Calculations on CoAg2SnTe4 [I-42m] with SevenNet-l3i5 (machine-learned potential) (remark: not the ground state) yield an average volume per atom of 31 Å^3/atom.
With MS-B86bl, we obtain for Fe2AlSi [#123] (under biaxial strain of -3.6% in the (100) plane) an average volume per atom of 10 Å^3/atom.
With MS-PBEl, we obtain for Pb4S2SeTe [#99] an average volume per atom of 30 Å^3/atom.
With r²SCAN, we obtain for Hg2Al [#65] an average volume per atom of 22 Å^3/atom.
Calculations on Fr2CsScF6 [#87] with PBEsol yield an average volume per atom of 22 Å^3/atom.
With mBEEF, we obtain for BaSr5O6 [P-62m] an average volume per atom of 18 Å^3/atom.
Calculations on pyrite-type magnesium peroxide with PBEsol yield an average volume per atom of 9 Å^3/atom.
Calculations on germanium disulfide [#92] with r²SCAN yield an average volume per atom of 24 Å^3/atom. When GeS2 (I-42d) is measured, the volume is 22.88 Å³/atom (diffraction).
With PBEsol, we obtain for scheelite-type calcium selenate an average volume per atom of 12 Å^3/atom.
With PBEsol, we obtain for ZrNbCu2Si4 [P4mm] an average volume per atom of 14 Å^3/atom.
With PET-MAD-S 1.6 (machine-learned potential), we obtain for ScGaAl2N4 [#6] an average volume per atom of 12 Å^3/atom.
With HSE06, we obtain for Ta2W3Mn [#166] (remark: doubtful) an average volume per atom of 17 Å^3/atom.
Calculations on La2ZnNiO6 [R-3] with HSE06 yield an average volume per atom of 11 Å^3/atom.
Calculations on Cu2GaAlTe4 [#82] with PBEsol yield an average volume per atom of 27 Å^3/atom.
With SCAN+rVV10, we obtain for MgGe2I6 [C2/m] an average volume per atom of 35 Å^3/atom.
With r²SCAN, we obtain for MoCl3 [R-3c] an average volume per atom of 23 Å^3/atom. When MoCl3 (C2/c) is measured, the volume is 22.32 Å³/atom (diffraction).
Calculations on SrCuO2 [#63] with r²SCAN yield an average volume per atom of 13 Å^3/atom.
With CHGNet 0.3.0 (machine-learned potential), we obtain for Zn4O3S [I-42m] (at 8 GPa) an average volume per atom of 13 Å^3/atom.
With PET-MAD-S 1.6 (machine-learned potential), we obtain for Mg4Ga2AsPN8 [#6] an average volume per atom of 11 Å^3/atom.
Calculations on Sn3ZnO4 [Amm2] (-2% biaxial strain in the (001) plane) with MACE-MPA-0+D3(BJ) (machine-learned potential) yield an average volume per atom of 18 Å^3/atom.
Calculations on Y2O2BrI [#99] with LDA yield an average volume per atom of 21 Å^3/atom.
With r²SCAN, we obtain for ZrNb2N3 [P4/nmm] an average volume per atom of 11 Å^3/atom.
With PBEsol, we obtain for KGaPH [#156] an average volume per atom of 20 Å^3/atom.
Calculations on ScHfCo4 [#216] with SCAN+rVV10 yield an average volume per atom of 13 Å^3/atom.
With HSE06, we obtain for Ca2Sc2O5 [#123] an average volume per atom of 14 Å^3/atom.
With r2SCAN+D4, we obtain for sulfur dioxide [#41] (external pressure of 3 GPa) an average volume per atom of 15 Å^3/atom. In the lab, SO2 (Aea2) at ambient pressure shows a volume of 18.45 Å³/atom (143 K, diffraction).
Calculations on β-SeO2 [Pmc21] with optB88-vdW yield an average volume per atom of 14 Å^3/atom. When SeO2 (P42/mbc) is measured, the volume is 14.75 Å³/atom (286 K, diffraction).
Calculations on ZnTeO4 [#13] (under biaxial strain of +2.4% in the (010) plane) with r2SCAN+D3(BJ)-ATM+SOC yield an average volume per atom of 11 Å^3/atom.
Calculations on TiIrAl3 [#156] with PBEsol yield an average volume per atom of 17 Å^3/atom.
Calculations on TlTaF6 [#166] with r²SCAN yield an average volume per atom of 17 Å^3/atom.
Calculations on TiPtCu4 [F-43m] with r²SCAN yield an average volume per atom of 13 Å^3/atom.
Calculations on ZnScGaSe3Te [P1] with MACE-MPA-0+D3(BJ) (machine-learned potential) yield an average volume per atom of 27 Å^3/atom.